Simulation summary

According to MACE-MPA-0 (machine-learned potential), AlRu5Ta2Ti2 [No. 38] has a shear modulus (Hill average) of 94.23 GPa, a Young's modulus (Hill average) of 250.6 GPa, a Poisson's ratio (Hill average) of 0.330, a longitudinal speed of sound in a polycrystal of 5.793 km/s, a transverse speed of sound in a polycrystal of 2.920 km/s and an elastic Debye temperature of 396.4 K.
At the MACE-MPA-0 (machine-learned potential) level, W5Ge4Si6 [No. 8] shows a shear modulus (Hill average) of 169.1 GPa and a Young's modulus (Hill average) of 413.6 GPa.
At the PET-OMAD-S+D3(BJ) (machine-learned potential) level, SnSi5C6 [P31m] shows a shear modulus (Hill average) of 158.7 GPa, a Young's modulus (Hill average) of 378.5 GPa, an elastic constant C11 of 438.9 GPa, an elastic constant C12 of 109.7 GPa, an elastic constant C13 of 64.00 GPa and an elastic constant C33 of 492.6 GPa.
According to DFT (LDA), In2PAs [P-4m2] has a shear modulus (Hill average) of 30.64 GPa, a Young's modulus (Hill average) of 79.39 GPa, an elastic constant C11 of 112.7 GPa, an elastic constant C12 of 30.28 GPa, an elastic constant C13 of 51.27 GPa and an elastic constant C33 of 91.33 GPa.
At the PET-OMat-S (machine-learned potential) level, NiCuTe2 [No. 166] shows a shear modulus (Hill average) of 25.08 GPa, a Young's modulus (Hill average) of 68.03 GPa, an elastic constant C11 of 110.3 GPa, an elastic constant C12 of 61.43 GPa, an elastic constant C13 of 66.83 GPa and an elastic constant C33 of 99.49 GPa.
According to MACE-MPA-0+D3(BJ) (machine-learned potential), PbSnBa2O6 [No. 225] has a shear modulus (Hill average) of 70.93 GPa, a Young's modulus (Hill average) of 179.9 GPa, an elastic constant C11 of 242.9 GPa, an elastic constant C12 of 72.32 GPa, an elastic constant C44 of 62.69 GPa and a Poisson's ratio (Hill average) of 0.268.
According to GFN1-xTB (tight binding), Si (silicon) [No. 206] has a shear modulus (Hill average) of 41.61 GPa, a Young's modulus (Hill average) of 104.7 GPa, an energy relative to the lonsdaleite structure of 146.4 meV/atom, a Poisson's ratio (Hill average) of 0.258, a Vickers hardness (empirical estimate) of 6.283 GPa and a longitudinal speed of sound in a polycrystal of 7.421 km/s. In experiments on Si (Fd-3m), the shear modulus is 65.97 GPa (298 K, quasi-isotropic), the Vickers hardness is 12 GPa and the longitudinal speed of sound is 8.95 km/s (298 K, isotropic average from elastic moduli). In experiments on Si (cubic, Fd-3m), the Poisson's ratio is 0.28. In experiments on Si (phase not stated), the Young's modulus is 165 GPa (melt-infiltrated phase in composite matrix, nanoindentation).
According to DFT-PBE, AlInSb2 [No. 115] has a shear modulus (Hill average) of 23.71 GPa, a Young's modulus (Hill average) of 59.98 GPa, an elastic constant C11 of 78.86 GPa, an elastic constant C12 of 17.85 GPa and an elastic constant C13 of 31.46 GPa.
At the MACE-MPA-0 (machine-learned potential) level, TaV2CN2 [P3m1] shows a shear modulus (Hill average) of 81.32 GPa, a Young's modulus (Hill average) of 222.2 GPa, an elastic constant C11 of 458.9 GPa, an elastic constant C12 of 215.7 GPa, an elastic constant C13 of 156.9 GPa and an elastic constant C33 of 520.4 GPa.
At the PET-OMAD-S (machine-learned potential) level, VTi3Si2Ge2 [No. 47] shows a shear modulus (Hill average) of 31.05 GPa, a Young's modulus (Hill average) of 86.42 GPa, a Poisson's ratio (Hill average) of 0.392, a longitudinal speed of sound in a polycrystal of 5.539 km/s, a transverse speed of sound in a polycrystal of 2.339 km/s and an elastic Debye temperature of 323.1 K.
According to DFT-PBEsol, ZnCdSe2 [No. 160] has a shear modulus (Hill average) of 20.24 GPa, a Young's modulus (Hill average) of 54.29 GPa, an elastic constant C11 of 86.52 GPa, an elastic constant C12 of 41.31 GPa and an elastic constant C13 of 39.06 GPa.
According to MACE-MPA-0 (machine-learned potential), CdHgGd [No. 194] has a shear modulus (Hill average) of 30.59 GPa, a Young's modulus (Hill average) of 77.53 GPa, an elastic constant C11 of 121.0 GPa, an elastic constant C12 of 47.75 GPa, an elastic constant C13 of 30.46 GPa and an elastic constant C33 of 67.66 GPa.
At the rev-vdW-DF2 level, rocksalt germanium monotelluride shows a shear modulus (Hill average) of 39.51 GPa, a Young's modulus (Hill average) of 92.84 GPa, an elastic constant C11 of 143.6 GPa, an elastic constant C12 of -0.36 GPa and an elastic constant C44 of 25.82 GPa. In experiments on GeTe (R3m), the shear modulus is 20 GPa (resonant ultrasound spectroscopy at room temperature) and the Young's modulus is 50.9 GPa (resonant ultrasound spectroscopy at room temperature).
According to PET-OMAD-S (machine-learned potential), CdS (cadmium(II) sulfide) [No. 216] (at the lattice parameters of CdSe) has a shear modulus (Hill average) of 19.04 GPa, a Young's modulus (Hill average) of 47.82 GPa, an elastic constant C11 of 49.09 GPa, an elastic constant C12 of 24.45 GPa, an elastic constant C44 of 25.48 GPa and a Poisson's ratio (Hill average) of 0.256. In experiments on unstrained CdS (hexagonal, P63mc), the shear modulus is 15 GPa (polycrystal, 293 K), the Young's modulus is 42 GPa (293 K, polycrystal average from single-crystal data) and the Poisson's ratio is 0.38 (293 K, polycrystal average from single-crystal data).
According to DFT-PBE, WZ indium(III) arsenide (remark: doubtful) has a shear modulus (Hill average) of 23.48 GPa, a Young's modulus (Hill average) of 60.62 GPa, an elastic constant C11 of 81.49 GPa, an elastic constant C12 of 37.33 GPa, an elastic constant C13 of 24.86 GPa and an elastic constant C33 of 97.59 GPa. Measurements on InAs (F-43m) find a shear modulus of 30.5 GPa (isotropic average) and a Young's modulus of 74 GPa.
According to rigid-ion Morse (force field), ZnGe2O5 [No. 2] has a shear modulus (Hill average) of 69.92 GPa, a Young's modulus (Hill average) of 172.1 GPa, a Poisson's ratio (Hill average) of 0.231, a longitudinal speed of sound in a polycrystal of 5.915 km/s, a transverse speed of sound in a polycrystal of 3.500 km/s and an elastic Debye temperature of 526.0 K.
At the DFT-PBE level, Ga3AlAs4 [P-4m2] shows a shear modulus (Hill average) of 40.57 GPa, a Young's modulus (Hill average) of 100.2 GPa, a Poisson's ratio (Hill average) of 0.235, a Vickers hardness (empirical estimate) of 6.126 GPa and a longitudinal speed of sound in a polycrystal of 4.993 km/s.
At the Stillinger-Weber (force field) level, Cd4S3Se [No. 156] shows a shear modulus (Hill average) of 38.64 GPa, a Young's modulus (Hill average) of 95.19 GPa, an elastic constant C11 of 112.7 GPa, an elastic constant C12 of 34.52 GPa, an elastic constant C13 of 30.11 GPa and an elastic constant C33 of 117.2 GPa.
At the DFT (LDA) level, CuAu-I ordered InGaAs2 [P-4m2] (remark: doubtful: the k-mesh, or the interpolation on it, may be too coarse) shows a shear modulus (Hill average) of 31.96 GPa, a Young's modulus (Hill average) of 82.59 GPa, an elastic constant C11 of 109.5 GPa, an elastic constant C12 of 37.29 GPa, a Poisson's ratio (Hill average) of 0.292 and a Vickers hardness (empirical estimate) of 4.826 GPa.
At the SCAN level, cubic perovskite cesium calcium chloride [No. 221] shows a shear modulus (Hill average) of 16.66 GPa, a Young's modulus (Hill average) of 42.02 GPa, an elastic constant C11 of 64.46 GPa, an elastic constant C12 of 11.77 GPa and an elastic constant C44 of 12.15 GPa.
According to SevenNet-l3i5 (machine-learned potential), Pt6CoHf [No. 123] has a shear modulus (Hill average) of 77.94 GPa, a Young's modulus (Hill average) of 210.7 GPa, an elastic constant C11 of 309.7 GPa, an elastic constant C12 of 197.8 GPa, an elastic constant C13 of 199.6 GPa and an elastic constant C33 of 312.7 GPa.
At the PET-OMat-S (machine-learned potential) level, GeSi4C5 [I-4m2] shows a shear modulus (Hill average) of 173.1 GPa, a Young's modulus (Hill average) of 402.5 GPa, an elastic constant C11 of 461.0 GPa, an elastic constant C12 of 18.29 GPa, an elastic constant C13 of 117.3 GPa and an elastic constant C33 of 360.2 GPa.
At the PET-MAD-S 1.6 (machine-learned potential) level, Ga2InB2N5 [No. 119] shows a shear modulus (Hill average) of 125.3 GPa, a Young's modulus (Hill average) of 318.4 GPa, an elastic constant C11 of 430.8 GPa, an elastic constant C12 of 67.17 GPa, an elastic constant C13 of 165.7 GPa and an elastic constant C33 of 439.5 GPa.
According to PET-OMat-S (machine-learned potential), W6PtAl [Pm-3] has a shear modulus (Hill average) of 108.2 GPa, a Young's modulus (Hill average) of 284.3 GPa, an elastic constant C11 of 475.4 GPa, an elastic constant C12 of 143.6 GPa and an elastic constant C44 of 80.74 GPa.
At the SevenNet-l3i5+D3(BJ) (machine-learned potential) level, Na2TaNbO6 [R3] shows a shear modulus (Hill average) of 54.27 GPa, a Young's modulus (Hill average) of 141.6 GPa, an elastic constant C11 of 216.2 GPa, an elastic constant C12 of 82.56 GPa, an elastic constant C13 of 75.77 GPa and an elastic constant C33 of 186.9 GPa.
According to PET-OMat-S (machine-learned potential), AlGa3N2P2 [No. 156] has a shear modulus (Hill average) of 54.60 GPa, a Young's modulus (Hill average) of 138.1 GPa, an elastic constant C11 of 165.9 GPa, an elastic constant C12 of 55.86 GPa, an elastic constant C13 of 52.18 GPa and an elastic constant C33 of 237.5 GPa.
At the SevenNet-l3i5 (machine-learned potential) level, NaSc2FeO6 [R-3] shows a shear modulus (Hill average) of 34.48 GPa, a Young's modulus (Hill average) of 88.11 GPa, an elastic constant C11 of 144.4 GPa, an elastic constant C12 of 63.88 GPa, an elastic constant C13 of 16.12 GPa and an elastic constant C33 of 125.2 GPa.
According to PET-OMat-S (machine-learned potential), BiPbMg2Br3 [No. 123] has a shear modulus (Hill average) of 16.19 GPa, a Young's modulus (Hill average) of 41.36 GPa, an elastic constant C11 of 78.45 GPa, an elastic constant C12 of 16.43 GPa, an elastic constant C13 of 12.25 GPa and an elastic constant C33 of 48.19 GPa.
According to MACE-MPA-0 (machine-learned potential), TiV2TaO8 [Pm] has a shear modulus (Hill average) of 35.99 GPa and a Young's modulus (Hill average) of 100.7 GPa.
According to DFT-PBE, SnSiO4 [F-43m] has a shear modulus (Hill average) of 22.23 GPa, a Young's modulus (Hill average) of 62.27 GPa, an elastic constant C11 of 118.8 GPa, an elastic constant C12 of 96.69 GPa and an elastic constant C44 of 35.39 GPa.
According to PET-OMat-S (machine-learned potential), In5PAs2Sb2 [No. 160] has a shear modulus (Hill average) of 20.40 GPa, a Young's modulus (Hill average) of 52.87 GPa, an elastic constant C11 of 73.81 GPa, an elastic constant C12 of 28.62 GPa, an elastic constant C13 of 25.18 GPa and an elastic constant C33 of 83.16 GPa.
At the PET-OMat-S (machine-learned potential) level, Zr3HfN4 [No. 65] shows a shear modulus (Hill average) of 131.4 GPa, a Young's modulus (Hill average) of 333.3 GPa, a Poisson's ratio (Hill average) of 0.268, a longitudinal speed of sound in a polycrystal of 6.876 km/s, a transverse speed of sound in a polycrystal of 3.870 km/s and an elastic Debye temperature of 559.6 K.